Simulation summary

PET-OMat-S (machine-learned potential) predicts that Al<sub>3</sub>InPAs<sub>2</sub>Sb in Amm2 has a G<sub>VRH</sub> of 26.61 GPa, a Hill Young's modulus E<sub>H</sub> of 70.25 GPa, a highest zone-center phonon frequency of the computed cell of 305.7 1/cm, a formation energy referenced to the Cmmm phases of In<sub>4</sub>PAs<sub>2</sub>Sb and Al<sub>4</sub>PAs<sub>2</sub>Sb of 18.02 meV/atom, a VRH Poisson's ratio of 0.320 and a longitudinal acoustic velocity (polycrystalline average) of 4.475 km/s. GGA-PBEsol gives a (010) film of Ga2Se3 (about 12 Å thick, with S for the outermost Se) a computed bandgap energy of 1.23 eV. HSE gives Li<sub>2</sub>Zn<sub>2</sub>PAs(11-20) in R3m (4.1 Å film) an electron affinity (EA) of 2.32 eV. HSE06@PBE predicts that the (0001) surface of hexagonal Rb3Sb in P63/mmc (22.3 Å film) has a computed lowest direct band-gap energy E<sub>dir</sub> of 0.892 eV. In experiments on bulk Rb3Sb (β, Fm-3m), the band gap is 1.0 eV. GGA-PBEsol gives a neutral Ru antisite on the Al site (Ru<sub>Al</sub>) in RuAl<sub>2</sub> in I4/mmm (under -0.5% of biaxial strain in the (001) plane, 27-atom cell) an average nearest-neighbor outward relaxation at the defect site of -0.009 Å and a largest displacement magnitude among host-lattice atoms of 0.288 Å. r²SCAN gives TiMo(010) in Cmmm (18.4 Å film) a workfunction of 4.78 eV. PBE+D3(BJ) predicts that a sheet of Sn2S3Se in Pmc21 (2 layers) has a computed bandgap energy of 0.86 eV. GGA-PBEsol gives As substituting for Si in Mo6AlSi in Pm-3 (1 in 4) (remark: doubtful: it includes the strain energy of another functional's geometry) a substitutional energy of 0.92 eV. PBE+rVV10L predicts that IrCuAl<sub>2</sub> in Cmme has a mean density of states in a window of roughly ±0.2 eV centred on E<sub>F</sub> of 0.083 states/eV per atom. rev-vdW-DF2 predicts that W3MoS4TeSe3 in Pm (remark: doubtful) has a m<sub>e</sub>* of 0.61 mₑ. GGA-PBEsol predicts that CsCl-type AgCd(110) (9.4 Å film) has a computed bandgap energy of 0.00 eV. Experiment gives bulk AgCd (Pm-3m) a band gap of 0 eV (metallic, no gap). PBE+D3(BJ) predicts that a two-dimensional (2D) nanosheet of SbVS<sub>4</sub> in P2/m (2 layers) (remark: doubtful) has an average nearest-neighbour interatomic distance of 2.383 Å, a thickness excluding van der Waals radii of 8.377 Å and an average interlayer distance d of 5.469 Å. GGA-PBEsol predicts that Ge<sub>3</sub>C(100) in P-4m2 (9.1 Å film) has a workfunction of 4.60 eV. GGA-PBEsol predicts that a sheet of 1T-PtSe2 in P-3m1 (5 layers) has a mean density of states in a window of roughly ±0.2 eV centred on E<sub>F</sub> of 0.211 states/eV per atom. PBEsol+D3(BJ) predicts that a neutral vacant Ge site (Va<sub>Ge</sub>) in rutile germania in P4<sub>2</sub>/mnm (24-atom cell) (remark: doubtful: the moment doesn't fit the electron count, so bands are partly filled on this k-mesh) has a computed largest spacing between adjacent energy levels near the Fermi level of 1.860 eV and a computed ε(lowest unoccupied) − ε(highest occupied) of 0.000 eV. Measurements on undoped GeO2 (rutile, P42/mnm) find a band gap of 4.68 eV (10 K, optical absorption). PBE+D3(BJ) predicts that a two-dimensional (2D) nanosheet of Sn<sub>2</sub>SSe<sub>3</sub> in Cm (1 layer) (remark: doubtful) has a m<sub>e</sub>* of 0.33 mₑ. GGA-PBE gives MnP-type platinum silicide(001) (14.8 Å film) a mean density of states in a window of roughly ±0.2 eV centred on E<sub>F</sub> of 0.347 states/eV per atom. PBE+D3(BJ) gives a two-dimensional (2D) nanosheet of Zr<sub>2</sub>SSe<sub>2</sub>Te in Pm (1 layer) an average nearest-neighbour interatomic distance of 2.653 Å, a thickness excluding van der Waals radii of 3.520 Å, a cell parameter a of 3.754 Å and a lattice parameter b of 6.512 Å. GGA-PBEsol gives the (010) surface of HfTiGe2 in Amm2 (3.8 Å film) an average nearest-neighbour interatomic distance of 2.665 Å, a film thickness measured between the outermost atomic centers of 2.249 Å and a min. internuclear distance of 2.624 Å. r²SCAN predicts that RuCoNi(11-20) in P3m1 (6.4 Å film) (remark: doubtful) has a workfunction of 4.46 eV. PET-OMat-S (machine-learned potential) gives a neutral vacant Sn site (Va<sub>Sn</sub>) (site 1 of 2) in Sn<sub>3</sub>SiO<sub>8</sub> in Cmmm (24-atom cell, from the pure elements) an E<sub>form</sub> of 9.91 eV. GGA-PBE gives magnesium metasilicate(001) in C2/m (22.2 Å film) a surface energy σ of 1.45 J/m^2. MS2 predicts that zinc-blende AlAs in F-43m has a mean atomic volume of 23.0 Å3/atom. In the lab, it shows a volume of 22.67 Å³/atom (diffraction). GGA-PBEsol gives wurtzite aluminum antimonide(11-20) in P6<sub>3</sub>mc (8.7 Å film) (remark: doubtful: it includes the strain energy of another functional's geometry) a surface energy σ of 0.57 J/m^2.